First-principles data

Ti2Pt2SiGe in P-4m2 (-3.6% uniaxial strain along [100]) was studied in DFT-HSE06, where its calculated minimum direct band gap equals 1.411 eV.
Within DFT-PBEsol, BAl2P2As in Imm2 (remark: doubtful) is found to have an average electron effective mass of 0.34 m0.
Within PBE+D3, fluorite CdF2 (pressurized to 12 GPa) is found to have a harmonic mean of the directional hole effective masses of 2.721 m0.
Within optB86b-vdW, NbSeS in P-6m2 (remark: doubtful) is found to have a density of states within about 0.4 eV of the Fermi energy of 0.701 states/eV per atom.
Within DFT-r2SCAN, L12 Mg3Sn is found to have a volume of 22 Å³/atom.
LaYAl2O6 in P4/mmm was studied in TPSS, where its average electron effective mass equals 0.47 m0.
In the lab, Ca3GeO (Pm-3m) shows a volume of 21.14 Å³/atom (diffraction). cubic antiperovskite Ca3GeO in Pm-3m was studied in DFT-r2SCAN, where its volume equals 21 Å³/atom.
Nd2NiO4 in I4/mmm was studied in DFT-PBE (remark: doubtful), where its density of states within about 0.2 eV of the Fermi energy equals 1.547 states/eV per atom.
Within revPBE, ZrMoO5 in Pm (-1% isotropic strain within the (010) plane) (remark: doubtful: the k-points may have missed a band edge, or a crossing of bands) is found to have an average electron effective mass of 0.88 m0.
Within DFT-r2SCAN, Nb2W2As3P5 in Cm is found to have a minimum first-shell coordination distance d_min of W of 2.492 Å and a longest W–X distance (X = first-shell neighbor) of 2.966 Å.
In2NP in Pmc2_1 was studied in PBE+D4, where its elastic Debye temperature θD equals 309.5 K.
MgPdF4 in Cmmm was studied in DFT-r2SCAN (remark: doubtful: it includes the strain energy of another functional's geometry), where its E_f equals -2.4 eV per atom.
Within DFT-PBE, Sr3ZrHf2O9 in P4/mmm is found to have a calculated minimum direct band gap of 3.880 eV.
PbCaZr2O6 in Cmmm was studied in GW (G0W0@PBE), where its calculated minimum direct band gap equals 3.880 eV.
InBAl2As4 in Pm (-2.4% uniaxial deformation along [100]) was studied in rev-vdW-DF2, where its calculated minimum direct band gap equals 0.541 eV.
Within DFT-PBE, Ga5AlP6 in Cm (+1% biaxial strain in the (001) plane) (remark: doubtful) is found to have an average electron effective mass of 0.34 m0.
Ni6InBi in Pmm2 was studied in PET-OMat-S (machine-learned potential), where its volume equals 13 Å³/atom.
InAl3Sb2As2 in Amm2 was studied in DFT-PBEsol, where its G_VRH equals 30.05 GPa, its Young's modulus (Voigt–Reuss–Hill average) equals 76.87 GPa, its isotropic Poisson ratio (VRH) equals 0.279, its Vickers hardness predicted by an empirical model equals 4.537 GPa and its speed of sound (longitudinal, polycrystalline) equals 4.674 km s⁻¹.
Ge3Si3N8 in R3 (-2.4% isotropic strain within the (10-10) plane) was studied in DFT-PBEsol, where its calculated minimum direct band gap equals 3.277 eV.
When VTe2 (C2/m) is measured, the volume is 24.47 Å³/atom (diffraction). Within MACE-MPA-0 (machine-learned potential), VTe2 in Pa-3 is found to have a volume of 26 Å³/atom.
In2GaAlN4 in P3m1 was studied in HSE06@PBE, where its calculated bandgap equals 1.4 eV.
In experiments on TiB2 (P6/mmm), the bulk modulus is 250 GPa (single crystal, 300 K, rectangular parallelepiped resonance). AlB2-type TiB2 in P6/mmm was studied in DFT-PBEsol, where its bulk modulus B equals 265 GPa.
B6P in R-3m (-0.5% uniaxial deformation along [0001]) was studied in DFT-PBE, where its strain energy equals 0.281 meV per atom and its σ (uniaxial, tension positive) equals -1.937 GPa.
TiTa in P4/mmm was studied in TPSS, where its density of states within about 0.2 eV of the Fermi energy equals 1.533 states/eV per atom and its average band velocity magnitude at EF equals 3.540 10⁵ m/s.
Within DFT-PBE, rhombohedral double perovskite Ba2BiSbO6 is found to have a calculated minimum direct band gap of 2.592 eV.
rhombohedral LaAlO3 in R-3c (+1.6% biaxial strain in the (0001) plane) was studied in DFT-PBE, where its average electron effective mass equals 1.23 m0.
YTi4Cu3O12 in Im-3 (-0.8% uniaxial strain along [111]) was studied in DFT-PBE, where its net magnetic moment μ equals 0.1 μB/atom.
A 2D sheet of In2ClBr was studied in DFT-r2SCAN, where its harmonic mean of the directional hole effective masses equals 0.699 m0.
WMo3Te8 in P-6m2 was studied in rev-vdW-DF2, where its E_f equals -0.2 eV per atom.
GaAl3AsSb3 in R3m was studied in r2SCAN+D3(BJ), where its calculated minimum direct band gap equals 0.464 eV.
Within DFT (LDA), eulytine (Bi4Si3O12) is found to have an E_f of -2.2 eV per atom.
Within DFT-HSE06, Mg2Cd2SeTe3 in C2 is found to have a calculated bandgap of 2.3 eV.